compound & space group & system & method & remark & result & lab value \\
\hline
Tl2Hg3Te4 & C2/c & - & r²SCAN+rVV10 & - & net magnetization 0.00 μ_B/atom & - \\
Magnéli phase V$_4$O$_7$ & - & - & r²SCAN+U & - & B$_0$ 217 GPa & - \\
calcium copper osmium oxide Ca$_3$CuOsO$_6$ & R$\bar{3}$c, No. 167 & - & r²SCAN & - & cell volume per atom 12.3 A^3/atom & - \\
B6Sb & R-3m & - & r²SCAN & - & B$_0$ 167 GPa & - \\
YCr$_2$SiC & Cmcm, No. 63 & - & r²SCAN & - & cell volume per atom 14.8 A^3/atom & - \\
calcium molybdenum oxide Ca$_3$MoO$_5$ & P$\bar{1}$, No. 2 & - & r²SCAN & - & density 4.02 g cm⁻³; formation energy with respect to competing phases 110 meV atom⁻¹; E$_{coh}$ 5.69 eV per atom & - \\
chalcopyrite ZnSnP$_2$ & - & - & r²SCAN & - & ΔE$_f$ -0.28 eV per atom & formation enthalpy = -86.6 kJ/mol \\
BiGaO2 & P1 & - & r²SCAN+rVV10 & - & net magnetization 0.00 μ_B/atom & - \\
indium selenide In$_2$Se$_3$ & R3m, No. 160 & - & r²SCAN+rVV10 & - & modulus of elasticity in shear 16 GPa; elastic modulus 41 GPa & - \\
iron oxide Fe$_2$O$_3$ & C2/m, No. 12 & - & r²SCAN+U & - & calculated smallest valence-to-conduction band separation at the same k-point 1.88 eV & Fe2O3 (corundum, R-3c): smallest direct gap = 2.58 eV (photoelectrochemical spectral response) \\
doubly ordered perovskite NaLaMgWO$_6$ & P2$_1$, No. 4 & - & r²SCAN & - & cell volume per atom 12.0 A^3/atom & NaLaMgWO6 (C2/m): volume = 12.05 Å³/atom (diffraction) \\
Sr4ZnO5 & C2/m & - & r²SCAN & - & net magnetization 0.00 μ_B/atom & - \\
Fe2Co & I4/mmm & - & r²SCAN & - & ΔE$_f$ -0.17 eV per atom & - \\
Ga3Br5 & P1 & - & r²SCAN+rVV10 & - & net magnetization 0.00 μ_B/atom & - \\
gallium tantalum nitride GaTa$_3$N$_6$ & P2$_1$/m, No. 11 & - & r²SCAN & - & density 10.80 g cm⁻³; formation energy with respect to competing phases 94 meV atom⁻¹; E$_{coh}$ 6.60 eV per atom & - \\
NdFeO$_3$ perovskite & - & - & r²SCAN+U & - & modulus of elasticity in shear 86 GPa; elastic modulus 222 GPa & - \\
barium manganese arsenide BaMn$_2$As$_2$ & I4/mmm, No. 139 & - & r²SCAN+rVV10 & - & max. atomic moment 3.90 μ_B; saturation magnetisation μ_0M_s 0.00 T; ferromagnetic stabilization energy relative to the lowest competing magnetic order -450.6 meV per magnetic atom & ordered moment = 3.88 μB (tetragonal ThCr2Si2-type, for Mn, 10 K, neutron powder diffraction) \\
YGeO$_3$ & Pnma, No. 62 & - & r²SCAN & - & net magnetization 0.00 μ_B/atom & - \\
BNO4 & P212121 & - & r²SCAN+rVV10 & - & cell volume per atom 12.1 A^3/atom & - \\
sodium lithium magnesium sulfide NaLiMg$_3$S$_4$ & P3m1, No. 156 & - & r²SCAN+rVV10 & - & net magnetization 0.00 μ_B/atom & - \\
In$_2$SiS$_5$ & P$\bar{1}$, No. 2 & - & r²SCAN+rVV10 & - & density 4.01 g cm⁻³; formation energy with respect to competing phases 56 meV atom⁻¹; E$_{coh}$ 3.90 eV per atom & - \\
CoPdCu$_3$Zn$_3$ intermetallic & R3m, No. 160 & - & r²SCAN & - & ΔE$_f$ -0.14 eV per atom & - \\
nickel cobalt scandium fluoride NiCoScF$_7$ & P2$_1$/c, No. 14 & - & r²SCAN+U & - & max. atomic moment 2.65 μ_B; saturation magnetisation μ_0M_s 0.00 T; ferromagnetic stabilization energy relative to the lowest competing magnetic order -15 meV per magnetic atom & - \\
ordered Zr$_{0.5}$Ti$_{0.5}$O$_2$ & C2/c, No. 15 & - & HSE & - & calculated smallest valence-to-conduction band separation at the same k-point 4.86 eV & Zr0.5Ti0.5O2 (alloy, Pbcn): band gap = 3.65 eV (diffuse reflectance at room temperature) \\
Co3O2F4 & P21 & - & HSE & - & calculated smallest valence-to-conduction band separation at the same k-point 2.21 eV & - \\
Zn$_2$HfGeO$_6$ & P2$_1$/c, No. 14 & - & r²SCAN & - & ΔE$_f$ -2.27 eV per atom & - \\
Cs$_3$Er$_2$Br$_3$Cl$_6$ & P$\bar{3}$m1, No. 164 & - & r²SCAN+rVV10 & 4f moments left out & net magnetization 0.00 μ_B/atom & - \\
TlFeO2 & Ima2 & - & r²SCAN+U & - & max. atomic moment 3.69 μ_B; saturation magnetisation μ_0M_s 0.00 T; ferromagnetic stabilization energy relative to the lowest competing magnetic order -304 meV per magnetic atom & - \\
CrIr2MoO10 & P1 & double counting: fixed, bands: pbesol, kelvin: 600 & PBEsol+DMFT at 600 K with a fixed double counting, paramagnetic & - & DMFT bandgap E$_g$ in the PM phase 0.0 eV; DMFT mass enhancement 1/Z 2.46; Sommerfeld coefficient γ per formula unit from DMFT 61.6 mJ/(mol K²); largest long-lived local moment along one axis in paramagnetic DMFT 1.74 μ_B; maximum root-mean-square z component of the instantaneous local moment in DMFT 2.36 μ_B & - \\
Ba$_5$Ru$_2$O$_9$(O$_2$) & C2/c, No. 15 & - & r²SCAN & - & max. atomic moment 1.42 μ_B; saturation magnetisation μ_0M_s 0.00 T; ferromagnetic stabilization energy relative to the lowest competing magnetic order -36 meV per magnetic atom & - \\
LiAlB4C4 & P21/c & - & HSE & - & calculated E$_{gap}$ 2.11 eV & - \\
GeS$_2$ & Cmcm, No. 63 & - & r²SCAN & - & ΔE$_f$ -0.14 eV per atom & GeS2 (P21/c): formation enthalpy = -125 kJ/mol (at 298 K, by fluorine bomb calorimetry) \\